| compound | space group | system | method | atomic volume [A^3/atom] | lab value |
|---|---|---|---|---|---|
| CsCl-type CaPd | No. 221 | - | PBEsol | 20.9 | - |
| orthorhombic Mg2ZnSe2S | No. 36 | - | PET-OMAD-S (machine-learned potential) | 23.6 | - |
| A15 Nb3Os | - | - | PET-OMAD-S (machine-learned potential) | 16.8 | volume 16.79 Å³/atom (diffraction) |
| rhombohedral GeAl2Te4 | No. 166 | - | LDA | 26.5 | - |
| tetragonal PbSn | No. 119 | at 1 gigapascals | PET-OMat-S (machine-learned potential) | 30.2 | - |
| Co3Bi2Te2 | C2/m | - | MACE-MPA-0 (machine-learned potential) | 22.9 | - |
| monoclinic MgZnSi2N4 | No. 4 | ε_[100] = +1.6%, uniaxial | PET-OMAD-S+D3(BJ) (machine-learned potential) | 10.3 | - |
| hexagonal ZrMoS4 | No. 187 | - | LDA | 18.8 | - |
| Mo4IrPt3 | Pmm2 | -0.75% biaxial strain in the (001) plane | LDA | 14.3 | - |
| monoclinic Cd4HgZnSe6 | No. 8 | at 4 gigapascals | LDA | 25.0 | - |
| orthorhombic Sc2AlInN4 | No. 25 | ε_biax = -2.4% in the (001) plane | SevenNet-l3i5 (machine-learned potential) | 10.9 | - |
| W2Mo2SSe7 | Pm | +4.5% biaxial strain in the (001) plane | GFN1-xTB (tight binding) | 20.6 | - |